A neutral In vacancy (site 5 of 6) in As6 Ga1 In6 N1 (Cm, no. 8) (42-atom supercell, referenced to the pure elements) was studied in LDA (remark: doubtful: it includes the strain energy of another functional's geometry), where its formation enthalpy equals 3.2 eV.

Within r²SCAN, Rb2HfF6 (P-3m1) is found to have a cell volume per atom of 17 Å³/atom. In the lab, it shows a volume of 17.43 Å³/atom (diffraction).

Within r²SCAN, a neutral Ti vacancy (site 2 of 3) in Ti5Ga2N3 (R-3m) (40-atom cell) is found to have an average outward displacement of the defect's nearest neighbors of 0.078 Å and a maximum host-atom displacement Δr_max of 0.089 Å.

The (10-11) facet of Ir4Ni intermetallic (R-3m, no. 166) (7.0 Å thick) was studied in vdW-DF, where its WF equals 5.0 eV.

Within PET-OMat-S (machine-learned potential), the (001) facet of niobium molybdenum germanide Nb2MoGe6 (C222, no. 21) (20.1 Å thick) is found to have a surface energy per unit area of 1.3 J/m².

Mo on the Ir site in IrAl3 intermetallic (P63/mmc, no. 194) (25% Mo-doped) was studied in LDA, where its DOS within ~0.4 eV of E_F equals 0.267 states/eV per atom.

A neutral Sn antisite on the Ge site (next to 4 Sn) in Ge3 Si7 Sn4 (P1, no. 1) (28-atom supercell, referenced to the pure elements) was studied in mBEEF (remark: doubtful: it includes the strain energy of another functional's geometry), where its formation enthalpy equals 0.3 eV.

A neutral N interstitial in W2Ir3Zn (P4/mmm) (24-atom cell, from the pure elements) was studied in HSE (remark: doubtful: it includes the strain energy of another functional's geometry), where its formation enthalpy equals 0.9 eV.

Within GGA-PBEsol, L12 TiRh3 is found to have a cell volume per atom of 14 Å³/atom. As measured, it has a volume of 13.96 Å³/atom (diffraction).

A neutral N self-interstitial in molybdenum nitride Mo2N3 (Cm, no. 8) (supercell of 30 atoms) was studied in r²SCAN, where its maximum host-atom displacement Δr_max equals 0.648 Å.

CaYSe2 (P4/mmm) was studied in r²SCAN, where its DOS within ~0.4 eV of E_F equals 0.307 states/eV per atom.

Within HSE, Y6IrO12 (R-3) is found to have a cell length a of 9.733 Å and a cell length c of 9.308 Å.